DFT results

| compound | space group | system | functional | remark | ionisation energy [eV] | measured |
|---|---|---|---|---|---|---|
| WMoS4 | - | sheet | HSE | - | 6.23 | - |
| ordered In0.5Ga0.5S0.5Se0.5 | #156 | sheet, 4 layers | r²SCAN+D3(BJ) | doubtful | 5.70 | - |
| CsBiSTe (11-20) surface | #160 | 10.9 Å film | GGA-PBEsol | - | 4.02 | - |
| ordered In0.6Al0.4P0.8Sb0.2 (11-20) surface | #160 | 8.3 Å film | HSE | - | 5.52 | - |
| NaICl2 (10-10) surface | #194 | 11.4 Å film | r²SCAN | - | 6.25 | - |
| Be3ZnCd2Se3Te3 (10-10) surface | #157 | 6.1 Å film | sX-LDA | - | 6.22 | - |
| ordered Mg0.6Hg0.4Se (100) surface | #119 | 6.4 Å film | HISS | - | 6.00 | - |
| Ag2CdSiS3Te | Cm | (010) surface, 3.9 Å film | TM | - | 5.48 | - |
| Ba2CuP2O8 (001) surface | #12 | 19.8 Å film | HISS | not the ground state | 7.37 | - |
| GdCuOSe (100) surface | #129 | 3.9 Å film | LDA+U+SOC | - | 4.74 | - |
| RbHgSbSe3 (001) surface | #14 | 8.4 Å film | HISS | - | 5.10 | - |
| SrSiAs2 (110) surface | #122 | 12.6 Å film | N12-SX | - | 4.22 | - |
| CaBe2N2 (100) surface | #140 | 5.5 Å film | r²SCAN | - | 4.80 | - |
| CsNa2H3 | Immm | (100) surface, 8.2 Å film | BLYP+SOC | - | 3.82 | - |
| LaAuO (11-20) surface | #166 | 10.1 Å film | SCAN+rVV10 | - | 4.02 | - |
| Hf2ZrS3Se3 | #157 | sheet, 1 layer | optB86b-vdW | - | 5.96 | - |
| ordered Sr0.75Ca0.25S (110) surface | #123 | 8.8 Å film | GGA-PBEsol | - | 4.59 | - |
| HfSn2S6 | #162 | sheet, 1 layer | HSE06+D3 | - | 7.54 | - |
| Mg3MnO4 | I4/mmm | (100) surface, 10.6 Å film | r²SCAN+rVV10 | not the ground state | 2.22 | - |
| Ag2GaBO4 (100) surface | #82 | 4.8 Å film | r²SCAN | - | 4.91 | - |
| ordered BeSn0.5Si0.5P2 (100) surface | #82 | 5.2 Å film | r²SCAN+rVV10 | - | 4.98 | - |
| CaZn2P2 (10-11) surface | #164 | 9.2 Å film | GGA-PBEsol | - | 4.83 | CaZn2P2 (P-3m1): ionisation energy 5 eV (powder, photoelectron yield spectroscopy) |
| SrAuSbSe3 (010) surface | #11 | 8.0 Å film | HSE | - | 5.31 | - |
| Cs2RbAsF6 (110) surface | #225 | 13.3 Å film | r²SCAN-L | - | 5.10 | - |
| Ca2HfO4 (100) surface | #55 | 14.2 Å film | r²SCAN | - | 5.87 | - |
| Ba2ZnBi2 (100) surface | #36 | 9.7 Å film | HSE | - | 3.66 | - |
| BaCuBSe3 (100) surface | #12 | 10.3 Å film | HSE12s+SOC | doubtful: the cells may differ in a second way, such as a distortion that only some of them made, so their differences needn't come from the stated change | 4.40 | - |
| HgIn2PbCl4 (010) surface | #12 | 10.8 Å film | HSE | - | 5.48 | - |
| Ga5NPAs3 (010) surface | #44 | 7.6 Å film | r²SCAN | - | 4.99 | - |
| ordered Mg0.25Cd0.75S0.25Te0.75 (11-20) surface | #156 | 4.5 Å film | GGA-PBEsol | - | 5.68 | - |
| SrZnOTe (100) surface | #36 | 6.4 Å film | HSE | - | 5.35 | - |
| ordered Cs0.5K0.5CdP (11-20) surface | #164 | 8.8 Å film | PBEsol+D3(BJ) | - | 3.50 | - |